Simulation summary

| compound | symmetry | experimental value | method | remark | ΔH_f [eV per atom] |
|---|---|---|---|---|---|
| ordered In₀.₅Al₀.₅P₀.₅As₀.₅ | R3m | - | SCAN | - | -0.5 |
| Li2BiAsCl12 | P-1 | - | r2SCAN+SOC | doubtful: it includes the strain energy of another functional's geometry | -0.9 |
| BiTeCl (bismuth tellurochloride) | P6₃mc | formation enthalpy -165 kJ/mol (give or take 0.023, at 298 K, from vapour pressures) | PBE+D3(BJ) | - | -0.6 |
| RbFeCl₄ (rubidium tetrachloroferrate(III)) | P4/mmm | - | r2SCAN meta-GGA | doubtful: it includes the strain energy of another functional's geometry | -1.4 |
| Sr₃Ru₂SnO₉ | Cmmm | - | MACE-MPA-0 (machine-learned potential) | - | -2.0 |
| Sn₂SbNbO₆ | Amm2 | - | DFT (PBE) | doubtful: it includes the strain energy of another functional's geometry | -1.6 |
| In₄S | P4̄2₁c | - | DFT (PBEsol) | - | -0.1 |
| ordered Sn₀.₂₅Ge₀.₇₅ | P6₃mc | - | PET-OMat-S (machine-learned potential) | - | 0.0 |
| NbPtS2Se2 | P2/m | - | PBE+D3(BJ) | - | -0.6 |
| KLaSn2O6 | I-42m | - | r2SCAN meta-GGA | doubtful: it includes the strain energy of another functional's geometry | -2.4 |
| InAl₂ | I4/mmm | - | r2SCAN+rVV10 | doubtful: it includes the strain energy of another functional's geometry | 0.2 |
| LaYAl₂Se₆ | R32 | - | vdW-DF-cx | - | -1.4 |
| Be₁₂Ta | I4/mmm | - | DFT (PBEsol) | - | -0.1 |
| Li₆NBr₃ | Fm3̄m | - | PBE+D4 | - | -1.2 |
| LaYTi₂O₆ | P3̄m1 | - | DFT-LDA | - | -3.5 |
| ordered GaP₀.₅Sb₀.₅ | F4̄3m | - | r2SCAN meta-GGA | - | -0.3 |
| marshite (copper(I) iodide) | - | formation enthalpy -67.8 kJ/mol (298.15 K) | PBE+D3(BJ) | - | -0.3 |
| Y₃Pd₄ | R3̄ | formation enthalpy -649.6 kJ/mol (powder, direct synthesis calorimetry at 1473 K) | r2SCAN meta-GGA | - | -1.0 |
| hexagonal FeGe | P6/mmm | - | SevenNet-l3i5 (machine-learned potential) | - | -0.2 |
| GeBiSbTe₄ | R3m | - | rVV10 | - | 0.0 |
| Ga₂Al₃BN₆ | Cm | - | DFT (PBE) | - | -0.9 |
| ordered Mg₀.₈Zn₀.₂O | I4/mmm | - | PBE+D2 | doubtful: it includes the strain energy of another functional's geometry | -2.5 |
| Nb₂Ru₃Co₃ | P4̄m2 | - | r2SCAN meta-GGA | doubtful: it includes the strain energy of another functional's geometry | 0.0 |
| CaB₂SnO₆ | R3̄ | - | DFT (PBE) | - | -2.4 |
| Mn₂NiAgSb₂ | R3m | - | DFT (PBEsol) | - | 0.1 |
| HfZr3S8 | P-4m2 | - | SevenNet-l3i5+D3(BJ) (machine-learned potential) | - | -1.5 |
| PbCaSn₂O₆ | P4/mmm | - | r2SCAN meta-GGA | doubtful: it includes the strain energy of another functional's geometry | -2.0 |
| Ca₅Ga₂As₆ | Pbam | - | rev-vdW-DF2 | doubtful: it includes the strain energy of another functional's geometry | -1.0 |
| Ba2PbTiO6 | P4/mmm | - | MACE-MPA-0 (machine-learned potential) | - | -2.5 |
| NaAgCl₂ | P4/mmm | - | MACE-MPA-0+D3(BJ) (machine-learned potential) | - | -1.3 |
| ordered SnS₀.₅Te₀.₅ | C2/m | - | DFT (PBEsol) | - | -0.3 |
| PbCdSe₂ | Cm | - | DFT (PBE) | doubtful: it includes the strain energy of another functional's geometry | -0.5 |